C$_{2}$H$_{6}$Mg in P2$_{1}$/c by rVV10 => average volume per atom 9 Å³ per atom
CuAl in Pm$\bar{3}$m by r2SCAN => average volume per atom 13 Å³ per atom; vs experiment: CuAl (C2/m): volume = 14.03 Å³/atom (diffraction)
C$_{10}$H$_{6}$F$_{6}$N$_{2}$O$_{2}$ in P$\bar{1}$, under 4 GPa by HSE06+D3(BJ) => average volume per atom 9 Å³ per atom; vs experiment: C10H6F6N2O2 (P-1) at ambient pressure: volume = 10.64 Å³/atom (294 K, diffraction)
L12 FePt$_{3}$, under 2.5 GPa by MACE-MPA-0 (machine-learned potential) (remark: not the ground state) => average volume per atom 15 Å³ per atom; vs experiment: FePt3 (Pm-3m) at ambient pressure: volume = 14.42 Å³/atom (diffraction)
KBaAs in P-62m by SevenNet-0 (machine-learned potential) => average volume per atom 37 Å³ per atom
SrLi$_{6}$Zn$_{4}$ in P$\bar{6}$m2 by HISS => average volume per atom 20 Å³ per atom
La$_{2}$GaAl$_{2}$Pb in P$\bar{6}$m2 by PET-MAD-S 1.6 (machine-learned potential) => average volume per atom 26 Å³ per atom
In$_{3}$PSb$_{2}$ in P4/mmm by HSE06 => average volume per atom 25 Å³ per atom
In$_{2}$AlGaP$_{2}$As$_{2}$ in Cmm2 by PBEsol => average volume per atom 24 Å³ per atom
B2 PtAl by vdW-DF2 => average volume per atom 16 Å³ per atom
NaBeAs in P63/mmc, -2% biaxial strain in the (10-10) plane by LDA => average volume per atom 17 Å³ per atom; vs experiment: unstrained NaBeAs (P63/mmc): volume = 18.85 Å³/atom (diffraction)
Sc4IrCu3 in P4/mmm by r2SCAN+rVV10 => average volume per atom 17 Å³ per atom
K$_{2}$MgCl$_{2}$I$_{2}$ in I4/mmm, under 1 GPa by PBEsol => average volume per atom 30 Å³ per atom
KSiO2H in Cmcm by PBEsol => average volume per atom 24 Å³ per atom
TaAg in Cmme by MACE-MPA-0 (machine-learned potential) => average volume per atom 18 Å³ per atom
HfPt$_{8}$ in I4/mmm by PET-OMat-S (machine-learned potential) => average volume per atom 16 Å³ per atom